Calculated properties

Bi2Te3 (bismuth(III) telluride) [R-3m], -0.8% (0001) biaxial strain / PET-OMAD-S+D3(BJ) (machine-learned potential) / average volume per atom: 31 Å³/atom; vs observed: unstrained Bi2Te3 (R-3m): volume 33.87 Å³/atom (diffraction)
Sn4Si4C5Ge3 [Pm] / r2SCAN / mean density of states in a window of roughly ±0.4 eV centred on E_F: 0.117 states/eV per atom
In2Ga3As5 [R3m], +0.75% biaxial strain in the (0001) plane / PBEsol / out-of-plane strain ε_⊥ for the (0001) orientation: -0.391 %
MgLu [Pm-3m], on the lattice of MgDy / PBEsol / mean density of states in a window of roughly ±0.2 eV centred on E_F: 1.117 states/eV per atom / mean Fermi velocity ⟨v_F⟩: 4.018 10⁵ m/s
RbGaCuN2 [P-4m2] / r2SCAN+SOC / mean density of states in a window of roughly ±0.2 eV centred on E_F: 0.769 states/eV per atom
Bi2AlFeO6 [R3] / WC (remark: not the ground state) / C33: 180.7 GPa / C44: 65.14 GPa / Voigt-Reuss-Hill Poisson ratio ν_VRH: 0.287 / polycrystalline longitudinal elastic wave velocity v_l: 5.188 km s⁻¹ / speed of sound (shear waves, polycrystal): 2.835 km s⁻¹ / Debye temperature from elastic wave velocities: 414.2 K
ordered Si0.375Ge0.625 [Pm], -1% (010) biaxial strain / GFN1-xTB (tight binding) / E_strain: 2.035 meV/atom / mean in-plane stress σ_∥ (positive = tensile): -1.407 GPa
Al6PN5 [P31m] / r2SCAN / average volume per atom: 12 Å³/atom
In2SeS [P-6m2] / PBE+D4 / calculated electronic band gap: 0.4 eV
NbWS4, sheet, +1.2% biaxial strain in its plane / RPBE / mean density of states in a window of roughly ±0.2 eV centred on E_F: 0.433 states/eV per atom
natrite (soda ash), +1.2% (100) biaxial strain / PBE / average volume per atom: 12 Å³/atom; vs observed: unstrained Na2CO3 (C2/m): volume 11.56 Å³/atom (295 K, diffraction)
RuMoN2 [P-3m1] / PBEsol / average volume per atom: 10 Å³/atom